Computed values

| crystal | symmetry | system | functional | result | experiment |
|---|---|---|---|---|---|
| F6In2Zr | No. 12 | +1% uniaxial strain along [100] | DFT-HSE06 | calculated smallest direct gap 3.934 eV | - |
| As4CdGa2Si | No. 121 | - | PBE0-1/3 | calculated smallest direct gap 2.374 eV | - |
| Pb5SrTe6 | No. 12 | - | WC | calculated smallest direct gap 1.026 eV | - |
| Ga2Se2Te | No. 109 | - | MGGAC | calculated smallest direct gap 2.790 eV | - |
| ClISn | No. 62 | - | GW (G0W0 from r2SCAN) | calculated smallest direct gap 3.578 eV | - |
| S2Sb2Se | No. 166 | -2.25% biaxial strain in the (0001) plane, other dimensions held | PBE0-1/3 | calculated smallest direct gap 1.778 eV | S2Sb2Se (alloy, Pnma): band gap 1.42 eV (film, optical transmission) |
| Cd3Mg3S2Se4 | No. 164 | - | ωB97X | calculated smallest direct gap 6.071 eV | - |
| zircon LuO4V | - | +1.6% biaxial strain in the (001) plane | DFT-PBEsol | calculated smallest direct gap 2.939 eV | LuO4V (I41/amd): optical gap 3.76 eV (at an unstated temperature, by optical absorption, on a single crystal) |
| GaAl3Sb4 | R3m | - | DFT-HSE06 | calculated smallest direct gap 1.287 eV | - |
| MgCd2S2Se | Imm2 | - | DD-r2SCANH | calculated smallest direct gap 3.072 eV | - |
| stannite Cu2CdSiTe4 | I-42m | - | GW (G0W0 from HSE06) | calculated smallest direct gap 1.279 eV | - |
| AlB4N5 | No. 160 | - | DFT (LDA) | calculated smallest direct gap 4.011 eV | - |
| HfPtSi | No. 216 | +2% uniaxial strain along [001] | DFT-HSE06 | calculated smallest direct gap 2.681 eV | - |
| CaF2 | P42/mnm | - | DFT-HSE06 | calculated smallest direct gap 8.910 eV | CaF2 (Fm-3m): smallest direct gap 12.1 eV (far-UV reflectance) |
| BeZn3O4 | I-42m | - | DD-PBE0 | calculated smallest direct gap 4.135 eV | - |
| SiSn | No. 51 | +2.4% biaxial strain in the (001) plane | DFT-HSE06 | calculated smallest direct gap 0.221 eV; energy relative to the unstrained cell 11.11 meV/atom; mean in-plane stress, positive in tension 2.613 GPa | - |
| AgBa2FO2 | No. 166 | - | DD-RSH-CAM | calculated smallest direct gap 5.615 eV | - |
| As2Cd | No. 98 | -0.8% uniaxial strain along [110] | DFT-PBEsol | calculated smallest direct gap 0.798 eV | - |
| HInS2 | No. 160 | - | DFT-HSE06 | calculated smallest direct gap 3.207 eV | - |
| BrCd3I2P | No. 6 | on the lattice of Cd3PClI2 | DSH | calculated smallest direct gap 2.865 eV | - |
| GaLiSSe | No. 160 | - | HISS | calculated smallest direct gap 1.146 eV | - |
| CsPdO6Br | P312 | - | MN12-L | calculated smallest direct gap 2.803 eV | - |
| 2H-Se2W | No. 194 | - | HSEsol | calculated smallest direct gap 1.922 eV | smallest direct gap 1.62 eV (300 K, piezoreflectance) |
| Ag5AsBa2SSe5 | No. 8 | - | BEEF-vdW | calculated smallest direct gap 0.494 eV | - |